Task: estimate the HSE06@PBE result for Ga2InPAs2 (space group Imm2, orthorhombic).
Answer: calculated largest energy gap near the Fermi level 1.047 eV and calculated ε(lowest unoccupied) − ε(highest occupied) 1.047 eV

Q: What does WC give for a (100)-oriented surface of ordered In0.6Ga0.4As (space group Imm2, orthorhombic) (8.4 Å thick film)?
A: The calculated direct gap E_g,dir is 1.068 eV.

Task: estimate the rVV10 result for the Bi_{Mo} defect in MoWSTe3 (space group P3m1, trigonal) (substitution level 1/4).
Answer: calculated largest energy gap near the Fermi level 0.311 eV and calculated ε(lowest unoccupied) − ε(highest occupied) 0.000 eV

Task: estimate the r2SCAN+D4 result for the neutral V_{Te} defect (site 1 of 3) in a sheet of ordered Sb2Se0.5Te2.5 (supercell of 20 atoms) (remark: doubtful).
Answer: ionization energy 4.66 eV

Task: estimate the DFT (PBEsol) result for SiO2 (space group P2_1, monoclinic).
Answer: calculated direct gap E_g,dir 5.383 eV
Experimentally, SiO2 (P42/mnm) has an optical gap of 8.75 eV (single crystal, 290 K, optical absorption threshold).

Q: What does DFT (PBE) give for AlGaCu2O4 (space group P-3m1, trigonal)?
A: The unit-cell parameter a is 2.948 angstrom and the c is 11.48 angstrom.

Q: What does DFT (PBEsol) give for D03 NiFe3?
A: The density of states within about 0.4 eV of the Fermi energy is 1.025 states/eV per atom, the degree of spin polarisation around E_F is -51.17 % and the maximum local spin moment is 2.704 μB.

Task: estimate the PBE+D3 result for a (10-10)-oriented surface of α-Li3N (12.5 Å thick film) (remark: doubtful: it includes the strain energy of another functional's geometry).
Answer: specific surface energy 0.82 J/m²

Task: estimate the DFT-LDA result for a two-dimensional (2D) nanosheet of VBiS2Se2 (space group Pm, monoclinic) (2L).
Answer: WF 5.73 eV

Task: estimate the PBEsol+D3 result for a (100)-oriented surface of ordered Cd0.2Hg0.8Te (space group I-4m2, tetragonal) (9.4 Å thick film).
Answer: EA 4.06 eV

Q: What does SevenNet-l3i5 (machine-learned potential) give for the (0001) surface of geikielite (MgTiO3) (space group R-3) (14.0 Å film)?
A: The specific surface energy is 1.59 J/m².

Q: What does PBE+D3(BJ) give for a two-dimensional (2D) nanosheet of PtZrSe4 (space group P2/m, monoclinic) (1-layer slab)?
A: The ionization energy is 4.98 eV.

Task: estimate the SevenNet-0 (machine-learned potential) result for HfZrSi2O8 (space group P2).
Answer: cell volume per atom 11.5 Å3/atom

Task: estimate the DFT (PBEsol) result for a film, in (0001) orientation, of SnMg3 (roughly 13 Å in thickness, outermost Mg sites occupied by In).
Answer: calculated energy gap 0.00 eV

Task: estimate the DFT (PBEsol) result for a (11-20)-oriented surface of BiSnCuAu (space group P3m1, trigonal) (4.4 Å thick film).
Answer: density of states within about 0.2 eV of the Fermi energy 0.358 states/eV per atom

Task: estimate the DFT (PBEsol) result for the neutral In_{Ge} defect in pyrochlore In2Ge2O7 (supercell of 44 atoms).
Answer: mean radial shift ⟨Δr⟩ of the defect's first neighbours (negative if inward) 0.199 angstrom and maximum host-atom displacement Δr_max 0.260 angstrom

Q: What does HSE06 hybrid DFT give for InAl2Sc4YN8 (space group Pm, monoclinic) (remark: doubtful: it includes the strain energy of another functional's geometry)?
A: The enthalpy of mixing ΔH_mix from the Pm end members YSc4In3N8 and YSc4Al3N8 is 9.948 meV per atom.

Task: estimate the PET-OMat-S (machine-learned potential) result for a neutral Se-on-S antisite (next to 3 Zr) in ZrPtS2Se2 (space group P3m1) (24-atom cell, from the pure elements) (remark: doubtful: it includes the strain energy of another functional's geometry).
Answer: E_f 0.37 eV

Task: estimate the DFT (PBEsol) result for the neutral V_{O} defect (next to 2 Hf) in ordered Hf0.75Zr0.25O2 (space group I-42m, tetragonal) (supercell of 24 atoms).
Answer: maximum host-atom displacement Δr_max 0.106 angstrom

Q: What does DFT (PBE) give for a neutral Zn vacancy in Zn2SiO4 (space group I-42d) (28-atom cell, from the pure elements)?
A: The E_f is 6.14 eV.

Q: What does r2SCAN+rVV10 give for the La_{Ca} defect (8-fold site) in MgSrCa2Si2 (space group P2_1/c, monoclinic) (substitution level 1/8) (remark: doubtful: the moment doesn't fit the electron count, so bands are partly filled on this k-mesh)?
A: The net μ_spin per cell is 0.801 μB and the maximum local spin moment is 0.081 μB.

Task: estimate the PBEsol+D3 result for Si substituting for N (site 2 of 2) in B3N2P (space group R32) (1 in 12) (remark: doubtful).
Answer: net μ_spin per cell 0.411 μB and maximum local spin moment 0.015 μB

Q: What does r2SCAN meta-GGA give for Zn3CdS3Se (space group R3m, rhombohedral)?
A: The cell volume per atom is 21.7 Å3/atom.

Q: What does DFT (PBE) give for Pd3NiPt4Fe4 (space group P1, triclinic)?
A: The total magnetic moment per atom is 1.26 μ_B/atom.